Simulation summary

* TiCu4As2P2 (No. 166): r2SCAN+rVV10 average volume per atom 15.7 A^3/atom
* MgNiFeRuO6 (No. 146): DFT (r2SCAN) average volume per atom 10.1 A^3/atom
* V3In2Sn5 (No. 2): DFT (r2SCAN) average volume per atom 22.1 A^3/atom
* PtTe (No. 194): r2SCAN+rVV10 average volume per atom 21.6 A^3/atom; vs measured: volume 19.93 Å³/atom (diffraction)
* SrY2NiO5 (P212121): r2SCAN+U average volume per atom 13.2 A^3/atom
* Cr4Sb2P3 (No. 2): r2SCAN+rVV10 average volume per atom 17.6 A^3/atom
* potassium cyanide (No. 76): DFT (r2SCAN) average volume per atom 17.9 A^3/atom
* ZrNbMoS5 (No. 8): r2SCAN+rVV10 average volume per atom 18.7 A^3/atom
* Li3Ni10Mn2O16 (P2221): r2SCAN+U average volume per atom 9.1 A^3/atom
* CuAlSn2O6 (No. 12): r2SCAN+rVV10 average volume per atom 11.5 A^3/atom
* FrRbRaSrBi2 (Pmc21): DFT (r2SCAN) average volume per atom 49.4 A^3/atom
* CoTa2O7 (No. 15): r2SCAN+U+rVV10 average volume per atom 11.3 A^3/atom
* Fe3GaO4F4 (P1): r2SCAN+U average volume per atom 10.8 A^3/atom
* Fe3TiO6 (No. 8): r2SCAN+U average volume per atom 10.9 A^3/atom
* PrZn3MnN4 (No. 11): DFT (r2SCAN) average volume per atom 12.8 A^3/atom
* As7TeO20 (No. 5): DFT (r2SCAN) average volume per atom 13.1 A^3/atom